Simulation summary

orthorhombic ordered Hf0.5Ti0.5O2 (Pmmm), +1.5% uniaxial strain parallel to [010] by rSCAN → volume 11.6 Å³/atom
orthorhombic TmHoMnB2 (Pnma) by GGA-PBE → lattice constant a 6.508 Å, lattice constant b 5.124 Å, lattice constant c 10.12 Å
cubic MnNi7O12 (Im-3) by PBE+U → energy of formation -0.94 eV/atom
tetragonal CuInO2 (P4mm), lattice parameters set to CuGaO2 values by optB88-vdW → density of states within about 0.2 eV of the Fermi level 0.322 states/eV per atom, mean Fermi velocity 5.305 10⁵ m/s
trigonal ZnSiN2 (P3m1), +0.5% uniaxial strain parallel to [0001] by GGA-PBEsol (remark: without LO-TO splitting) → top optical phonon 996 cm-1
rhombohedral InSb (R-3m), pressurized to 2 GPa by PBEsol+D3(BJ) → calculated band gap 0.00 eV; vs experiment: InSb (cubic, F-43m) at ambient pressure: band gap 0.18 eV (300 K)
rhombohedral MgZnGe2O6 (R3) by GGA-PBE (remark: doubtful: it includes the strain energy of another functional's geometry) → energy of formation -1.83 eV/atom
Sn3SiGe5C9 (P31m), -2% biaxial strain in the (0001) plane by GGA-PBEsol → mean electron mass 0.32 m_e
trigonal HfTiNbN3 (P3m1), (0001) in-plane biaxial strain of -1.6% by r²SCAN → density of states within about 0.2 eV of the Fermi level 0.393 states/eV per atom
rhombohedral Zn2In3AlO8 (R-3m) by GGA-PBEsol → mean electron mass 0.22 m_e
monoclinic Zr2SiGe3N8 (Cm) by GGA-PBEsol (remark: doubtful) → hole mass (harmonic mean over directions) 1.107 m_e
tetragonal Li4NbO4 (I4/m), -1.5% uniaxial strain parallel to [100] by GGA-PBEsol → energy relative to the unstrained cell 0.648 meV/atom, uniaxial stress, positive in tension -1.127 GPa
MoPt2-type VNi2 by GGA-PBEsol → volume 11.0 Å³/atom; vs experiment: volume 11.57 Å³/atom (diffraction)
orthorhombic GaIn3PAs3 (Amm2) by GGA-PBE → density 5.089 g/cm³, mean distance to the nearest neighbour 2.543 Å, lattice constant a 4.254 Å, lattice constant b 8.519 Å, lattice constant c 12.06 Å, mean distance from the Ga site to its 4 nearest neighbours 2.527 Å
monoclinic SnGeSiO6 (P2) by GGA-PBE → volume 17.8 Å³/atom
hexagonal WO3 (P6/mmm) by MACE-MPA-0 (machine-learned potential) → volume 15.7 Å³/atom; vs experiment: volume 14.99 Å³/atom (diffraction)